YTaON2 (space group P1) by DFT (r2SCAN) => theoretical band gap 2.2 eV [measured: YTaON2 (alloy, Pnma): band gap 2.1 eV (diffuse reflectance)]
Ir6InB5 (space group C2/m) by DFT (r2SCAN) => average QTAIM atomic volume of Ir 17.0 Å3, average QTAIM atomic volume of In 15.6 Å3, average QTAIM atomic volume of B 6.8 Å3
Y4Mg3Ir (space group P4/mmm) by DFT (r2SCAN) => imaginary dielectric function ε2 (interband only) at 0.5 eV 70, imaginary dielectric function ε2 (interband only) at 0.75 eV 31, imaginary dielectric function ε2 (interband only) at 1 eV 24, imaginary dielectric function ε2 (interband only) at 1.25 eV 19, imaginary dielectric function ε2 (interband only) at 1.5 eV 18, imaginary dielectric function ε2 (interband only) at 2 eV 14
AgMgCrCl6 (space group P-31c) by r2SCAN+U => magnitude of the Cl quadrupole coupling constant 21.7 MHz, highest pure quadrupole resonance frequency of chlorine 12.5 MHz